Q: What does r²SCAN+U give for LiCuVO4 [Imma]?
A: The max. atomic-sphere spin moment ms is 0.71 μB and the energy of the lowest competing magnetic order relative to the lowest altermagnetic order is -8.6 meV per magnetic atom.
Measurements on it find an ordered moment of 0.31 μB (orthorhombically distorted inverse spinel, single crystal, for Cu, elastic neutron diffraction).

Q: What does r2SCAN meta-GGA give for Tl2MnInO6 [P1, #1]?
A: The max. atomic-sphere spin moment ms is 3.22 μB.

Q: What does r2SCAN meta-GGA give for CsCl-type ScMg?
A: The max. atomic-sphere spin moment ms is 0.19 μB.

Q: What does r2SCAN meta-GGA give for V2NiAu [P4/mmm, #123]?
A: The max. atomic-sphere spin moment ms is 1.33 μB, the average spin splitting in the highest 1 eV of occupied states is 0.045 eV and the mean spin splitting ⟨ΔEs⟩ of the empty bands (lowest 1 eV) is 0.039 eV.

Task: estimate the r2SCAN meta-GGA result for MnIr5Al6 [Cmmm, #65].
Answer: max. atomic-sphere spin moment ms 1.55 μB

Q: What does r²SCAN+U give for BaSrCrAmO6 [C2/c, #15]?
A: The max. atomic-sphere spin moment ms is 4.00 μB and the energy of the lowest competing magnetic order relative to the lowest altermagnetic order is -11 meV per magnetic atom.

Q: What does r2SCAN meta-GGA give for NaLiUS3 [P21/m, #11]?
A: The max. atomic-sphere spin moment ms is 1.85 μB.

Q: What does r2SCAN meta-GGA give for CrCoRuGa [F-43m, #216]?
A: The max. atomic-sphere spin moment ms is 2.15 μB.

Task: estimate the r²SCAN+rVV10 result for K2NbI4Br2 [C2/m, #12].
Answer: max. atomic-sphere spin moment ms 0.68 μB

Q: What does r²SCAN+U give for RbBaPuO4 [I4mm, #107]?
A: The max. atomic-sphere spin moment ms is 2.70 μB.

Task: estimate the r2SCAN meta-GGA result for BaCaCuF7 [P21/c, #14].
Answer: max. atomic-sphere spin moment ms 1.21 μB and energy of the lowest competing magnetic order relative to the lowest altermagnetic order -2.3 meV per magnetic atom

Task: estimate the r2SCAN meta-GGA result for NaIrF5 [C2/c, #15].
Answer: max. atomic-sphere spin moment ms 0.49 μB, average spin splitting in the highest 1 eV of occupied states 0.016 eV, mean spin splitting ⟨ΔEs⟩ of the empty bands (lowest 1 eV) 0.025 eV and energy of the lowest competing magnetic order relative to the lowest altermagnetic order -0.2 meV per magnetic atom

Task: estimate the r2SCAN meta-GGA result for CrAl3 [Pmmn, #59].
Answer: max. atomic-sphere spin moment ms 2.80 μB and energy of the lowest competing magnetic order relative to the lowest altermagnetic order -185 meV per magnetic atom

Q: What does r²SCAN+rVV10 give for gadolinium(III) telluride (Gd2Te3) [Pnma, #62]?
A: The max. atomic-sphere spin moment ms is 7.07 μB and the energy of the lowest competing magnetic order relative to the lowest altermagnetic order is -1.1 meV per magnetic atom.

Q: What does r²SCAN+rVV10 give for niobium disulphide (NbS2) [P1, #1]?
A: The max. atomic-sphere spin moment ms is 0.41 μB.

Q: What does r²SCAN+U give for Ag2CuCoO4 [P2/m]?
A: The max. atomic-sphere spin moment ms is 0.94 μB.

Task: estimate the r²SCAN+U+rVV10 result for NiSbO2Cl [P21/m, #11].
Answer: max. atomic-sphere spin moment ms 1.67 μB

Task: estimate the r2SCAN meta-GGA result for GdCu2In [Fm-3m].
Answer: max. atomic-sphere spin moment ms 7.08 μB

Q: What does r²SCAN+U give for Tl2PuO4 [C2/m]?
A: The max. atomic-sphere spin moment ms is 1.78 μB.

Q: What does r2SCAN meta-GGA give for VFeRhIr [I-4m2, #119]?
A: The max. atomic-sphere spin moment ms is 3.13 μB.

Task: estimate the r²SCAN+U result for Sr2CoOsO6 [P-1].
Answer: max. atomic-sphere spin moment ms 2.62 μB

Task: estimate the r²SCAN+rVV10 result for Rb2TaBr4F2 [C2/m, #12].
Answer: max. atomic-sphere spin moment ms 0.33 μB

Q: What does r²SCAN+U+rVV10 give for ordered Cs0.5K0.5FeCl4 [C2/m, #12]?
A: The max. atomic-sphere spin moment ms is 3.90 μB.

Q: What does r²SCAN+U give for K2Fe(AsO4)2 [P-3, #147]?
A: The max. atomic-sphere spin moment ms is 3.51 μB.